First-principles data

## CsMgSb (P4/nmm, no. 129)
r2SCAN+rVV10 results
rms vibrational amplitude of cesium along a single axis at T = 298 K: 0.145 Å
rms vibrational amplitude of magnesium along a single axis at T = 298 K: 0.121 Å
rms vibrational amplitude of antimony along a single axis at T = 298 K: 0.113 Å

## Y3In3ZrSe8 (R-3m, no. 166)
HSE06 + SOC results
relaxation-time-normalized electrical conductivity of the undoped crystal at 300 K: 0.00017 ×10¹⁸ per Ω m s
relaxation-time-normalized electrical conductivity of the undoped crystal at 600 K: 0.046 ×10¹⁸ per Ω m s
relaxation-time-normalized electrical conductivity of the undoped crystal at 900 K: 0.37 ×10¹⁸ per Ω m s

## KTlO (C2/m, no. 12)
r²SCAN results
mean atomic volume: 23 Å³/atom
experiment: volume 23.41 Å³/atom (diffraction)

## MgMnB2O5 (P-1, no. 2)
r2SCAN+U and HSE06 results
frequency of the strongest IR mode: 1400 1/cm
highest infrared intensity among the vibrational modes: 1880 km/mol
total integrated IR intensity: 7080 km/mol
highest polar LO phonon frequency: 1547 1/cm

## Ag2AlBS4 (I-4, no. 82), conduction electrons
r2SCAN + SOC results
thermoelectric power (TEP) at 600 K with doping of 1e+18 per cubic centimetre: -437 μV K⁻¹
thermoelectric power (TEP) at 600 K with doping of 1e+19 per cubic centimetre: -250 μV K⁻¹
thermoelectric power (TEP) at 600 K with doping of 1e+20 per cubic centimetre: -121 μV K⁻¹

## barium trisulfide (BaS3) (P-421m, no. 113), holes in the valence band
r2SCAN + SOC results
(S²σ/τ)_max at T = 300 K: 11 ×10¹⁰ W/(m K² s)
(S²σ/τ)_max at T = 600 K: 31 ×10¹⁰ W/(m K² s)
(S²σ/τ)_max at T = 900 K: 41 ×10¹⁰ W/(m K² s)

## Cu2GeO3 (Cc)
r²SCAN results
vibrational free energy F_vib at T = 50 K: 58 meV per atom
vibrational free energy F_vib at T = 100 K: 54 meV per atom
vibrational free energy F_vib at T = 200 K: 39 meV per atom
vibrational free energy F_vib at T = 298 K: 16 meV per atom
vibrational free energy F_vib at T = 600 K: -93 meV per atom
vibrational free energy F_vib at T = 1000 K: -292 meV per atom

## HgGeTe (P3m1, no. 156), holes in the valence band
r2SCAN + SOC results
remark: The undoped crystal's own electrons and holes change the coefficient by 10 μV/K or more up to 10²¹ per cm³ at 300 K, up to 10²¹ at 600 K and up to 10²¹ at 900 K, and the second set's often at heavier doping and lower temperature too. Those values, of which some even have their sign reversed, hang on the overlap, and on giving electrons and holes the same relaxation time. r2SCAN can close a real gap. HSE06 gives these bands no gap
thermoelectric power (TEP) at 300 K with doping of 1e+18 per cubic centimetre: -6 μV K⁻¹
thermoelectric power (TEP) at 300 K with doping of 1e+19 per cubic centimetre: -6 μV K⁻¹
thermoelectric power (TEP) at 300 K with doping of 1e+20 per cubic centimetre: -6 μV K⁻¹
thermoelectric power (TEP) at 300 K with doping of 1e+21 per cubic centimetre: -5 μV K⁻¹